DFT results

compound; symmetry; case; experiment; theory; remark; result
m-LaNbO4; -; Ti_{Nb} defect; -; r²SCAN with HSE06 band edges; -; "number of unpaired spins in charge state +2 1; number of unpaired spins in charge state +1 0.00; number of unpaired spins in charge state -1 0.00"
BaTe2; Pnma, orthorhombic; (001) surface, top layer Te, then Ba, from the bulk band edges; -; r²SCAN+rVV10; -; conduction band minimum below the vacuum level 3.29 eV
Ba2MgSi2O7; P-421m; N on O's site, site 2c at 0 0.5 0.86; -; DD-RSH-CAM; -; "(+1/0) defect level above the top of the valence band 2.41 eV; (+1/0) defect level below the bottom of the conduction band 6.13 eV; (0/−1) defect level above the top of the valence band 4.33 eV; (0/−1) defect level below the bottom of the conduction band 4.21 eV"
Ca5Pt3; I4/mcm; (110) surface, ending in half a plane of Ca over Pt; -; r²SCAN; -; workfunction 2.73 eV
Mg3HgS4; Pmn21, orthorhombic; v_{S} defect, 4b lattice site, (x, y, z) = (0.24, 0.34, 0.13), growth limit where this defect forms most easily; -; r²SCAN with HSE06 band edges; further charges may be stable; energy of defect formation with the Fermi level at the gap centre 2.35 eV
LaY3Se6; P21/m, monoclinic; La diffusion via vacancies, ion charge: 3, path: the easiest; -; HSE06 on a learned potential's paths; -; migration energy barrier 1.43 eV
Ba2CaWN4; Fddd; -; volume = 18.27 Å³/atom (293 K, diffraction); r²SCAN; -; V/N 18.3 Å^3/atom
LuBiO3; C2/c, monoclinic; (11-1) surface, top layer O, then BiO and, on the other side, top layer O, then BiO2; -; r²SCAN; -; "average surface energy 1.04 J m⁻²; occupied surface-state level above the bulk VBM 0.64 eV; mean tensile surface stress τ (in-plane average) -0.4 N/m"
orthorhombic BaSi2; -; (001) surface, top layer Ba, then 2 Si, from the bulk band edges; -; HSE; -; E_vac − E_VBM 3.23 eV
BaRuRhGe2; I-4m2; (103) surface, ending in Ru over Ge and, on the other side, ending in Rh over Ge; -; r²SCAN; -; "average surface energy 1.14 J m⁻²; mean tensile surface stress τ (in-plane average) 0.5 N/m"
AgScS2; P-3m1, trigonal; S_{i} defect, in the growth limit that most favours this defect; -; r²SCAN with HSE06 band edges; -; "formation energy E_f of the defect with charge +2 for a Fermi level at the top of the valence band 1.40 eV; formation energy E_f of the defect with charge +1 for a Fermi level at the top of the valence band 1.47 eV; formation energy E_f of the defect with charge 0 for a Fermi level at the top of the valence band 1.82 eV; formation energy E_f of the defect with charge -1 for a Fermi level at the top of the valence band 4.08 eV; formation energy E_f of the defect with charge -2 for a Fermi level at the top of the valence band 5.34 eV"
collinsite (Ca2Mg(PO4)2·2H2O); -; v_{O} defect, most favourable growth environment for this defect, position 2i, (x, y, z) = (0.07, 0.95, 0.28); -; r²SCAN with HSE06 band edges; further charges may be stable; energy of defect formation with the Fermi level at the gap centre 2.06 eV
Sc2Sb; P4/nmm, tetragonal; (100) surface, top layer Sc2Sb, then Sc2Sb; -; r²SCAN; -; γ_surf 1.18 J m⁻²
L12 Cu3Al; Pm-3m, cubic; (100) surface, top layer 2 Cu, then CuAl and, on the other side, top layer CuAl, then 2 Cu; -; r²SCAN; -; "average surface energy 1.77 J m⁻²; mean tensile surface stress τ (in-plane average) 1.5 N/m"
wurtzite GaN; P63mc, hexagonal; C_{Ga}-Fe_{Ga} complex; -; r²SCAN; -; "complex binding energy (C_{Ga}[+2] + Fe_{Ga}[0] ⇌ (C_{Ga}-Fe_{Ga})[+2], positive if bound) 0.51 eV; complex binding energy (C_{Ga}[+1] + Fe_{Ga}[0] ⇌ (C_{Ga}-Fe_{Ga})[+1], positive if bound) 0.11 eV; complex binding energy (C_{Ga}[+1] + Fe_{Ga}[−1] ⇌ (C_{Ga}-Fe_{Ga})[0], positive if bound) 0.90 eV"
BaHgSe2; Pmc21, orthorhombic; Li_{Hg} defect, site multiplicity 2, Wyckoff letter b, coordinates 0.5, 0.14, 0.51; -; r²SCAN+rVV10 with HSE06 band edges; -; "ZPL of the conduction-band-to-defect transition (initial charge state 0) 1.11 eV; relaxation energy for electron capture in charge state 0 0.40 eV; average phonon energy for electron capture in charge state 0 17 meV; lower-bound Huang-Rhys factor for capture of an electron by the defect with charge 0 23.0; classical energy barrier to non-radiative electron capture by the defect in charge state 0 0.32 eV; peak photon energy emitted if electron capture by the 0 charge state is radiative 0.71 eV"
Ba2OSe; Pmn21; interstitial Se; -; r²SCAN+rVV10 with HSE06 band edges; further charges may be stable; "(0/−2) defect level above the top of the valence band 1.79 eV; (0/−2) defect level below the bottom of the conduction band 1.10 eV"
α-NiMoO4; C2/m, monoclinic; neutral v_{O} defect, O-rich chemical potentials, position 8j, (x, y, z) = (0.16, 0.34, 0.58); -; r²SCAN+U; -; formation enthalpy 3.89 eV
beta-berlinite (AlPO4); -; neutral v_{P} defect, P-rich; -; r²SCAN; -; formation enthalpy 14.23 eV
inverse spinel NiAl2O4; P4122, tetragonal; (110) surface, top layer half a layer of Al, then Ni2Al2O6, from the bulk band edges; -; r²SCAN+U; -; conduction band minimum below the vacuum level 1.54 eV
CuSbS3; R-3, rhombohedral; Sb_{i} defect; -; r²SCAN+rVV10 with HSE06 band edges; further charges may be stable; "(+3/+2) defect level above the top of the valence band 0.44 eV; (+3/+2) defect level below the bottom of the conduction band 0.43 eV; (+2/+1) defect level above the top of the valence band 0.59 eV; (+2/+1) defect level below the bottom of the conduction band 0.28 eV; (+1/0) defect level above the top of the valence band 0.86 eV; (+1/0) defect level below the bottom of the conduction band 0.01 eV"
Tl2PbBe2F8; R-3m, rhombohedral; -; -; r²SCAN+rVV10; -; V/N 14.4 Å^3/atom
Hf3ZnN; Cmcm, orthorhombic; (001) surface, top layer HfZn, then Hf; -; r²SCAN; -; workfunction 3.92 eV
La3Zn3Ge2SbO14; P321, trigonal; (10-10) surface, top layer O, then La, from the bulk band edges; -; HSE; -; E_vac − E_VBM 6.96 eV
garnet Y3Al5O12; -; interstitial Pd (Pd_{i}) diffusion, neutral charge state; -; HSE; -; migration barrier in all three dimensions 0.32 eV
Cd3(AsO4)2; P21/c, monoclinic; Cd_{i} defect; -; r²SCAN with HSE06 band edges; further charges may be stable; "(+2/+1) defect level above the top of the valence band 3.35 eV; (+2/+1) defect level below the bottom of the conduction band 0.15 eV; (+1/0) defect level below the bottom of the conduction band 0.04 eV"
CrSbSe3; P21/m, monoclinic; -; -; HSE; -; theoretical Eg (1L) 0.74 eV
tetragonal YOF; -; N_{O} defect; -; r²SCAN with HSE06 band edges; -; "ZPL of the conduction-band-to-defect transition (initial charge state 0) 4.32 eV; relaxation energy for electron capture in charge state 0 1.45 eV; average phonon energy for electron capture in charge state 0 50 meV; lower-bound Huang-Rhys factor for capture of an electron by the defect with charge 0 28.7; classical energy barrier to non-radiative electron capture by the defect in charge state 0 1.43 eV; peak photon energy emitted if electron capture by the 0 charge state is radiative 2.87 eV"
MgP2O6; C2/c, monoclinic; O_{i} defect; -; r²SCAN with HSE06 band edges; -; "ZPL of the conduction-band-to-defect transition (initial charge state 0) 4.42 eV; relaxation energy for electron capture in charge state 0 4.05 eV; average phonon energy for electron capture in charge state 0 102 meV; lower-bound Huang-Rhys factor for capture of an electron by the defect with charge 0 39.5; classical energy barrier to non-radiative electron capture by the defect in charge state 0 0.01 eV"
Bi2NiMnO6; P21/c, monoclinic; (010) surface, top layer O, then O and Bi, from the bulk band edges; -; HSE; -; E_vac − E_VBM 6.12 eV
Rb2CuTaSe4; Fddd, orthorhombic; Mg_{Cu} defect, in the growth limit that most favours this defect; -; r²SCAN+rVV10 with HSE06 band edges; -; "formation energy E_f of the defect with charge +1 for a Fermi level at the top of the valence band -0.21 eV; formation energy E_f of the defect with charge 0 for a Fermi level at the top of the valence band 1.77 eV; formation energy E_f of the defect with charge -1 for a Fermi level at the top of the valence band 4.36 eV"
MgCd3Te4; Amm2; Cd on Te's site, site 4d at 0 0.25 0.88; -; r²SCAN+rVV10 with HSE06 band edges; further charges may be stable; "(+2/0) defect level above the top of the valence band 0.97 eV; (+2/0) defect level below the bottom of the conduction band 0.94 eV; (0/−1) defect level above the top of the valence band 1.77 eV; (0/−1) defect level below the bottom of the conduction band 0.15 eV"